monoclinic NaCsH<sub>4</sub>N<sub>2</sub> in Pm, monoclinic; PET-OMAD-S (machine-learned potential); atomic volume: 15.6 Å³ per atom
Pt3Pd6Tl2Cd in C2/m; MACE-MPA-0 (machine-learned potential); atomic volume: 17.1 Å³ per atom
tetragonal GaSc<sub>2</sub> in I4/mmm, tetragonal; r²SCAN; atomic volume: 20.8 Å³ per atom
orthorhombic TiTaCN in Pmm2, orthorhombic; LDA; atomic volume: 10.3 Å³ per atom
wurtzite AlN, -0.5% uniaxial strain along [0001]; revTPSS; atomic volume: 10.5 Å³ per atom; vs measured: unstrained AlN (P63mc): volume 10.43 Å³/atom (diffraction)
hexagonal AlAuNb<sub>4</sub>C<sub>2</sub> in P-6m2, hexagonal; PET-MAD-S 1.6 (machine-learned potential); atomic volume: 14.7 Å³ per atom
Ta2AlSn3 in Fmm2; GGA-PBEsol; atomic volume: 21.5 Å³ per atom
tetragonal Cu<sub>2</sub>BeGeSe<sub>4</sub> in I-42m, tetragonal; r²SCAN; atomic volume: 20.3 Å³ per atom
rhombohedral YOBr in R-3m, rhombohedral; LDA; atomic volume: 19.5 Å³ per atom
SrYZn2Ga2 in P-3m1; TM (remark: doubtful: the cell isn't fully relaxed); atomic volume: 21.6 Å³ per atom
half-Heusler CoTiSb, -1% uniaxial strain along [110]; rSCAN; atomic volume: 16.6 Å³ per atom
trigonal Al<sub>3</sub>Ni<sub>2</sub>Ru in P-3m1, trigonal; HSE06; atomic volume: 12.3 Å³ per atom
rhombohedral Zn<sub>3</sub>CdMgTe<sub>5</sub> in R3m, rhombohedral; r²SCAN; atomic volume: 30.9 Å³ per atom
hexagonal RbIF<sub>2</sub> in P6<sub>3</sub>/mmc, hexagonal; PET-MAD-S 1.6 (machine-learned potential); atomic volume: 29.0 Å³ per atom
cubic ordered Mg<sub>0.75</sub>Cd<sub>0.25</sub>S in P-43m, cubic; vdW-DF3-opt2; atomic volume: 23.3 Å³ per atom
monoclinic Sn<sub>4</sub>HgCd<sub>3</sub>S<sub>4</sub> in Cm, monoclinic; HSE06; atomic volume: 25.8 Å³ per atom
trigonal Al<sub>3</sub>PAs<sub>2</sub> in P3m1, trigonal, +1.6% biaxial strain in the (0001) plane; GGA-PBEsol; atomic volume: 22.6 Å³ per atom
trigonal Rh<sub>2</sub>Al<sub>3</sub> in P-3m1, trigonal; HSE06; atomic volume: 15.2 Å³ per atom
Ge2C in I-4m2; HSE06; atomic volume: 15.0 Å³ per atom
trigonal Cd<sub>2</sub>MgSe<sub>3</sub> in P-3m1, trigonal; PET-OMat-S (machine-learned potential); atomic volume: 22.8 Å³ per atom
monoclinic Sc<sub>4</sub>CO in P2/m, monoclinic; r²SCAN; atomic volume: 16.6 Å³ per atom
orthorhombic MgAg<sub>2</sub>GeS<sub>2</sub>Se<sub>2</sub> in Fmm2, orthorhombic; AM05; atomic volume: 23.7 Å³ per atom
orthorhombic Al<sub>9</sub>Nb<sub>2</sub>W in Fmmm, orthorhombic; OFR2; atomic volume: 15.3 Å³ per atom
hexagonal NbB<sub>2</sub>; HSE06; atomic volume: 9.1 Å³ per atom